{"formula": "triclinic C₆H₄F₄I₂N₂", "sg": "#2", "xc": "DFT-LDA", "remark": "doubtful", "directionally averaged hole effective mass (harmonic mean) [m_e]": 1.299}
{"formula": "monoclinic Cu₅Au₅Sn₂", "sg": "#3", "case": "at p = 10 GPa", "xc": "BEEF-vdW", "density of electronic states g(E) within roughly 0.4 eV on either side of the Fermi level [states/eV per atom]": 0.271}
{"formula": "trigonal Au₃Cu₂", "sg": "#164", "case": "under uniaxial strain of +3.6% in the [112̄0] direction", "xc": "MACE-MPA-0 (machine-learned potential)", "volume [Å³ per atom]": 17.1}
{"formula": "tetragonal La₂Sc₂In₂O", "sg": "#139", "xc": "SevenNet-l3i5 (machine-learned potential)", "compression modulus [GPa]": 64}
{"formula": "triclinic C₅₀H₄₈N₆S₂", "sg": "#2", "xc": "HSE06+D3(BJ)", "theoretical energy gap [eV]": 1.28}
{"formula": "monoclinic Ba₂InTe₄", "sg": "#11", "case": "(001) biaxial strain, ε = +3%", "xc": "PET-OMAD-S (machine-learned potential)", "volume [Å³ per atom]": 37.7}
{"formula": "TiPt2S2Se4", "sg": "P3m1", "xc": "PET-OMat-S (machine-learned potential)", "remark": "doubtful: it includes the strain energy of another functional's geometry", "E_form [eV atom⁻¹]": -0.63}
{"formula": "triclinic AlPSSe₃", "sg": "#1", "xc": "SCAN", "remark": "doubtful: it includes the strain energy of another functional's geometry", "E_form [eV atom⁻¹]": -0.52}
{"formula": "monoclinic C₆H₈As₂", "sg": "#14", "xc": "DD-r²SCANH", "theoretical E_g^dir [eV]": 2.600}
{"formula": "Ag5Cd4", "sg": "I4/mmm", "xc": "PET-OMAD-S (machine-learned potential)", "remark": "without LO-TO splitting", "maximum zone-center phonon frequency (no LO-TO splitting) [cm⁻¹]": 152}
{"formula": "nitronium nitrate (N₂O₅)", "xc": "rev-vdW-DF2", "remark": "doubtful", "directionally averaged hole effective mass (harmonic mean) [m_e]": 3.119}
{"formula": "hexagonal InYZn", "sg": "#189", "xc": "r²SCAN+rVV10", "density of electronic states g(E) within roughly 0.2 eV on either side of the Fermi level [states/eV per atom]": 0.361}
{"formula": "Mn2AlB2 MAB phase", "sg": "Cmmm", "case": "+1.2% biaxial strain in the (100) plane", "xc": "optB88-vdW", "net spin moment [μB/atom]": 0.16}
{"formula": "Sr3RuO6", "sg": "C2/m", "case": "-1% uniaxial strain along [100]", "xc": "HSE06 hybrid DFT", "net spin moment [μB/atom]": 0.20}
{"formula": "cubic Ni₃In", "sg": "#221", "case": "[110], [001] shear strain component = +5.4%", "xc": "DFT-LDA", "theoretical energy gap [eV]": 0.00, "expt.": "unstrained Ni3In (P63/mmc): band gap = 0 eV (a metal, no gap)"}
{"formula": "tetragonal Fe₂TeS₆", "sg": "#136", "xc": "rSCAN", "net spin moment [μB/atom]": 0.67}
{"formula": "AuCu3-type PuAl₃", "xc": "MACE-MPA-0 (machine-learned potential)", "remark": "not the ground state", "Voigt–Reuss–Hill shear modulus [GPa]": 60.68, "isotropic Young's modulus in the Voigt–Reuss–Hill (VRH) scheme [GPa]": 143.6, "C11 [GPa]": 143.6, "C12 [GPa]": 41.60, "C44 [GPa]": 68.16, "VRH Poisson's ratio": 0.183}
{"formula": "hexagonal NdAuAl", "sg": "#189", "case": "lattice fixed to that of NdCuAl", "xc": "GGA-PBEsol", "spin polarization ratio near the Fermi energy [%]": 78.13, "largest on-site spin moment [μ_B]": 3.022}
{"formula": "orthorhombic MnAlGe", "sg": "#59", "case": "parallel magnetic moments", "xc": "GGA-PBEsol", "density of electronic states g(E) within roughly 0.4 eV on either side of the Fermi level [states/eV per atom]": 0.571, "spin polarization ratio near the Fermi energy [%]": -40.43, "largest on-site spin moment [μ_B]": 1.709, "expt.": "MnAlGe (P4/nmm): ordered moment = 1.4 μB (powder, for Mn, neutron diffraction)"}
{"formula": "Ca2RhPt3", "sg": "R-3m", "xc": "GGA-PBEsol", "compression modulus [GPa]": 151}
{"formula": "monoclinic Pb₇S₅Se₂", "sg": "#12", "xc": "DFT-LDA", "theoretical energy gap [eV]": 0.26}
{"formula": "triclinic LaNa₂BiS₄", "sg": "#2", "case": "under uniaxial strain of -1% in the [001] direction", "xc": "HSE06 hybrid DFT", "theoretical E_g^dir [eV]": 3.410}
{"formula": "orthorhombic Sc₂Zn₅Hg", "sg": "#38", "case": "lattice fixed to that of Sc₂Zn₅In", "xc": "GGA-PBEsol", "theoretical energy gap [eV]": 0.00}
{"formula": "tetragonal CaIrAl₄Si₂", "sg": "#123", "case": "[100], [001] shear strain component = +3.6%", "xc": "HSE06 hybrid DFT", "density of electronic states g(E) within roughly 0.2 eV on either side of the Fermi level [states/eV per atom]": 0.142}
{"formula": "LiNbO3-type MgTiO₃", "case": "(0001) biaxial strain, ε = +2%", "xc": "HSE06+BSE", "binding energy of the lowest zero-momentum exciton [eV]": 0.889, "lowest optically allowed excitonic transition energy [eV]": 4.455, "index of refraction at 589 nm (excitons included)": 2.280, "expt.": "unstrained MgTiO3 (geikielite (hexagonal), R-3): refractive index = 2.19 (mean index)"}
{"formula": "orthorhombic Hf₄Fe₄Cu₂Rh₂AlIn₃", "sg": "#42", "case": "(001) biaxial strain, ε = +1%", "xc": "HSE12s", "density of electronic states g(E) within roughly 0.4 eV on either side of the Fermi level [states/eV per atom]": 0.257, "spin polarization ratio near the Fermi energy [%]": 10.47}
{"formula": "cubic La₃Pt₃Bi₄", "sg": "#220", "case": "(001) biaxial strain, ε = +1%", "xc": "r2SCAN meta-GGA", "density of electronic states g(E) within roughly 0.4 eV on either side of the Fermi level [states/eV per atom]": 0.770, "strain energy [meV/atom]": 1.651, "average in-plane stress (tensile positive) [GPa]": 1.000}
{"formula": "monoclinic PdGeS₂Se", "sg": "#12", "case": "(010) biaxial strain, ε = +1.5%", "xc": "r²SCAN+rVV10", "electron effective mass m* [m_e]": 0.43}
{"formula": "Au7Al", "sg": "I4/mmm", "xc": "EAM (force field)", "C44 [GPa]": 39.07, "VRH Poisson's ratio": 0.416, "longitudinal wave speed c_L in a polycrystal [km/s]": 3.275, "transverse sound velocity v_t of the polycrystalline aggregate [km/s]": 1.239, "Debye temperature from elastic constants [K]": 162.8}
{"formula": "tetragonal Nb₄CrOsB₄", "sg": "#83", "xc": "DFT-LDA", "volume [Å³ per atom]": 11.2}
{"formula": "monoclinic Sr₂MnWO₆", "sg": "#14", "case": "(100) biaxial strain, ε = +1.6%", "xc": "r²SCAN+rVV10", "remark": "not the ground state", "net spin moment [μB/atom]": 0.50}
{"formula": "NaLi2Rh3S6", "sg": "R-3", "case": "+1.6% uniaxial strain along [0001], other dimensions held", "xc": "SevenNet-l3i5 (machine-learned potential)", "strain energy [meV/atom]": 1.142, "uniaxial tensile stress (negative in compression) [GPa]": 1.319}